{"compound": "Rb4GeO4", "space_group": "C2/c", "measured": "Rb4GeO4 (P21/c): volume = 20.65 Å³/atom (diffraction)", "method": "DFT (r2SCAN)", "volume [Å³ per atom]": 21}
{"compound": "Pb3Te4", "space_group": "R-3m", "method": "r2SCAN+rVV10", "theoretical band gap [eV]": 0.0}